Calculations on Cs2HgSn3S8 [#19] with HSE06+D3 yield a lattice constant a of 7.609 Å, a cell parameter along the b axis of 11.999 Å and a lattice constant c of 17.773 Å. In the lab, Cs2HgSn3S8 (P212121) shows a = 7.667, b = 12.341, c = 17.901 Å (293 K, diffraction, on the paper's own axes).

Calculations on Cs2HgSe2 [#55] with vdW-DF3-opt2 yield a volume per atom of 39.8 Å^3/atom. In the lab, Cs2HgSe2 (Pbam) shows a volume of 39.83 Å³/atom (100 K, diffraction).

With G₀W₀@r2SCAN+U, we obtain for calcite-type FeBO3 [#167] (on the r2SCAN+U structure) a computed direct gap E_g^dir of 4.26 eV.

With MS2, we obtain for orthorhombic CoP a local spin moment on Co of 0.30 μB.

Calculations on inverse spinel CuFe2O4 [#74] with r2SCAN+D4, with HSE06's ε∞ yield a low-frequency dielectric constant of 18.9. Experimentally, CuFe2O4 (phase not stated) has a static permittivity of 9.29 (298 K, at 6.6 cm wavelength, quenched from 1000 °C).

Calculations on Sm4GaSbS9 [#41] with r2SCANh yield a volume per atom of 23.0 Å^3/atom. As measured, it has a volume of 22.52 Å³/atom (293 K, diffraction).

Calculations on wolframite-type FeWO4 with B3LYP yield a volume per atom of 11.6 Å^3/atom. Measurements on it find a volume of 11.66 Å³/atom (diffraction).

Calculations on NaCl-type LiBr with r2SCAN0 yield a computed direct gap E_g^dir of 7.47 eV. Experimentally, it has a band gap of 7.6 eV (rock salt, mostly low-temperature values).

Calculations on NaCrSi2O6 [#15] with SCAN yield a net magnetization of 0.30 Bohr magnetons per atom.

Calculations on hexagonal LiIO3 with HSE06 yield a computed direct gap E_g^dir of 5.48 eV.

With revPBE+D3, we obtain for cubic GaMo4S8 a net magnetization of 0.08 Bohr magnetons per atom.

With revPBE+D3, we obtain for Cs2PdSe8 [#142] a volume per atom of 32.2 Å^3/atom.